PET-OMAD-S (machine-learned potential) gives N2TaTi (P-62m, No. 189) a C44 of 159.9 GPa, a polycrystalline Poisson's ratio ν (Hill average) of 0.230, a longitudinal acoustic velocity (polycrystalline average) of 7.060 km s⁻¹, a polycrystalline transverse sound velocity of 4.183 km s⁻¹ and an elastic-constant Debye temperature T_D of 639.1 K.

TASK predicts that Ba2CuNiO4 (C2/m) (-2% biaxial strain in the (001) plane) has a largest on-site spin moment of 0.517 μ_B.

hybrid DFT (HSE06) predicts that elpasolite-type AlCs2F6Na (+2% (001) biaxial strain, out-of-plane dimension fixed) has an average nearest-neighbor distance of 2.162 Å, a shortest Al nearest-neighbour distance of 1.841 Å and a largest Al–ligand distance in the first coordination shell of 1.844 Å.

DFT (LDA) predicts that CuHf2Rh (P4/mmm, No. 123) (remark: doubtful: it includes the strain energy of another functional's geometry) has a heat of formation of -0.47 eV/atom.

DFT (r2SCAN) predicts that OSc6 (P-31m, No. 162) (uniaxially strained by -3% along [0001]) has a mean ε_trans of 0.643 %.

rVV10 gives VMoN (P4/nmm) a volume per atom of 11.4 Å³ per atom.

DFT (r2SCAN) gives CaBi2S4 (C2/m) a volume per atom of 28.6 Å³ per atom.

DFT (PBEsol) gives CuHf (P4/nmm, No. 129) (same cell size and shape as HfPd) (remark: without LO-TO splitting) a highest optical phonon frequency at Γ of 157 cm-1.

DFT (r2SCAN) predicts that AsSc2 (P4/nmm, No. 129) has a heat of formation of -1.13 eV/atom.

DFT (PBEsol) gives AcAg2BS3Se (P1, No. 1) a bulk modulus B_0 of 75 GPa.

HSE06+D3(BJ) predicts that Sb2SeTe2 (C2/m, No. 12) has a volume per atom of 28.7 Å³ per atom. Experimentally, Sb2SeTe2 (R-3m) has a volume of 30.32 Å³/atom (302 K, diffraction).

PBEsol+DMFT predicts that Ti4NbV3Si4 (I-42m) has a long-time d-shell moment in the paramagnet (maximum over sites) of 0.191 μ_B, a largest instantaneous d-shell moment m_inst of 1.836 μ_B and a mass enhancement factor of 1.227.

rev-vdW-DF2 predicts that CsHg2Li2RbTe4 (Cmm2, No. 35) has an electron effective mass m* of 0.28 m₀.

DFT (PBEsol) predicts that AlCuMo (Imma, No. 74) (remark: without LO-TO splitting) has a highest optical phonon frequency at Γ of 547 cm-1.

DFT (PBEsol) predicts that C6Mo5W (P-6m2, No. 187) has a lattice constant a of 2.892 Å, a cell length c of 16.86 Å, a theoretical density of 10.00 g/cm3 and an average nearest-neighbor distance of 2.182 Å.

HSE06+BSE gives SrAl4O7 (C2/c) (+2% biaxial strain in the (001) plane, other dimensions held) a BSE refractive index at 589 nm of 1.716. Experiment gives unstrained SrAl4O7 (C2/c) a refractive index of 1.623 (at 589 nm, middle principal value).

OFR2 gives AgCaCuY (F-43m, No. 216) (same cell size and shape as CaYAuAg) a DOS near E_F (about ±0.2 eV) of 0.735 states/eV per atom and a mean Fermi speed of 5.327 10⁵ m/s.

PBEsol on HSE06 bands + spin-orbit coupling predicts that C2GeSi (R3m, No. 160) (under 15 GPa) (remark: doubtful) has a directionally averaged electron mobility at 300 K of 1036 cm²/(V s), an ab-plane electron mobility μ_e at T = 300 K of 922.3 cm²/(V s), an electron mobility (∥ c, 300 K) of 1263 cm²/(V s), a direction-averaged hole drift mobility at 300 K of 347.3 cm²/(V s), a hole mobility within the (001) plane at 300 K of 494.0 cm²/(V s) and a μ_h,c (300 K) of 53.87 cm²/(V s).

r²SCAN+D3(BJ) predicts that Cl4GaO4Tl3 (Fmm2, No. 42) has a heat of formation of -1.07 eV/atom.

WC gives NaYAs2O7 (C2) a calculated lowest direct bandgap of 3.351 eV.

MACE-MPA-0 (machine-learned potential) gives Ir3Nb2 (Immm, No. 71) a volume per atom of 15.9 Å³ per atom.

rVV10 predicts that Mg2Pb2SSe3 (P3m1, No. 156) has a volume per atom of 32.0 Å³ per atom.

DFT (PBEsol) predicts that CdK2S4Si (I-42m, No. 121) (remark: without LO-TO splitting) has a highest optical phonon frequency at Γ of 489 cm-1.

DFT (r2SCAN) gives chalcopyrite As2SiZn (under 0.5 GPa) a softest optical mode frequency at q = 0 (negative if unstable) of 80.73 cm-1, an average high-frequency dielectric constant of 10.95 and a static refractive index n(0) averaged over directions of 3.308. When As2SiZn (I-42d) at ambient pressure is measured, the electronic permittivity is 10.475 (along c) and the refractive index is 3.1 (experimental value quoted from a compilation).